| Compound | Space group | Case | Functional | Remark | Highest zone-center phonon [cm⁻¹] | measured |
|---|---|---|---|---|---|---|
| Cu₂InCoSe₄ | I4̄2m, No. 121 | - | PBEsol | without LO-TO splitting | 277 | - |
| CuPdAs | F4̄3m, No. 216 | - | PET-OMat-S (machine-learned potential) | without LO-TO splitting | 193 | - |
| rock-salt ZnSe | - | biaxial ε∥ = +2%, (001) plane | r2SCAN | without LO-TO splitting | 103 | unstrained ZnSe (zincblende, F-43m): highest zone-centre phonon = 207 cm⁻¹ (Raman scattering) |
| YGaAl₃N₅ | Imm2, No. 44 | biaxial ε∥ = +1.5%, (100) plane | r2SCAN | without LO-TO splitting | 782 | - |
| α-Mg₂C₃ | - | - | PBEsol | without LO-TO splitting | 1744 | - |
| TeS2 | R-3m | +2.4% uniaxial strain along [11-20] | r2SCAN+D3(BJ) | without LO-TO splitting | 290 | - |
| Rb₂SeI₆ | Fm3̄m, No. 225 | - | PET-MAD-S 1.6 (machine-learned potential) | without LO-TO splitting | 183 | - |
| CoPt3Al4 | R3 | at 1.5 GPa | PET-OMat-S (machine-learned potential) | without LO-TO splitting | 365 | - |
| D03 Fe₃Ga | - | - | MACE-MPA-0 (machine-learned potential) | without LO-TO splitting | 235 | - |
| BaTa₂O₆ | P3̄1m, No. 162 | - | BLYP | without LO-TO splitting | 733 | - |
| SrAg₂Al | R3m, No. 160 | - | MACE-MPA-0 (machine-learned potential) | without LO-TO splitting | 239 | - |
| VSe | P6₃/mmc, No. 194 | - | r2SCAN | not the ground state; without LO-TO splitting | 253 | - |
| Ca₂AuBi | Fm3̄m, No. 225 | biaxial ε∥ = -1.5%, (001) plane | PET-OMat-S (machine-learned potential) | without LO-TO splitting | 173 | - |
| HfTaWMo | Pm, No. 6 | - | PET-OMat-S (machine-learned potential) | without LO-TO splitting | 187 | - |
| BiGa₂Al₃As₆ | P3m1, No. 156 | - | PET-OMat-S (machine-learned potential) | without LO-TO splitting | 347 | - |
| SrIr2In2 | I4/mmm | - | HSEsol | without LO-TO splitting | 218 | - |
| L12 Pt₃Sn | Pm3̄m, No. 221 | biaxial ε∥ = +1%, (111) plane | r2SCAN | without LO-TO splitting | 168 | - |
| Y₂TeSeF₂ | C2/m, No. 12 | biaxial ε∥ = +1%, (010) plane | PBEsol | without LO-TO splitting | 429 | - |
| AgCoIn₂Bi₂ | F222, No. 22 | - | PBEsol | without LO-TO splitting | 161 | - |
| Pd3In | Pm-3m | -1.5% biaxial strain in the (111) plane | HSE06 | without LO-TO splitting | 207 | - |
| Y6C2NO3 | C2/m | at 6 GPa | r2SCAN | without LO-TO splitting | 585 | - |
| B3P2Sb | Imm2 | at 2 GPa | PBEsol | without LO-TO splitting | 804 | - |
| Ca₂ZnNi₂ | Immm, No. 71 | biaxial ε∥ = +1.6%, (100) plane | HSEsol | without LO-TO splitting | 217 | - |
| CaZnO₂ | R3̄m, No. 166 | - | SevenNet-l3i5 (machine-learned potential) | without LO-TO splitting | 762 | - |
| BaSr₂ZrSn₂O₉ | P3m1, No. 156 | - | PBEsol | without LO-TO splitting | 809 | - |
| SnZrCl₆ | R3̄, No. 148 | uniaxial [0001] strain of +0.8% | r2SCAN | without LO-TO splitting | 323 | - |
| Ti₂Au₂NiCuZn₂ | P4̄m2, No. 115 | - | PBEsol | without LO-TO splitting | 257 | - |
| SrZnF₅ | C2/c, No. 15 | - | PBEsol | without LO-TO splitting | 556 | - |
| Ba₃SrC₈ | C2, No. 5 | applied [100]–[010] shear of +1.8% | PET-OMAD-S+D3(BJ) (machine-learned potential) | without LO-TO splitting | 1866 | - |
| PdTe2 | Pnnm | on the lattice of NiTe2 | PBEsol | without LO-TO splitting | 215 | - |
| MgCaO2 | R3m | at 4 GPa | PBEsol | without LO-TO splitting | 570 | - |
| Rb₂LuGaBr₆ | R3̄, No. 148 | - | PBEsol | without LO-TO splitting | 170 | - |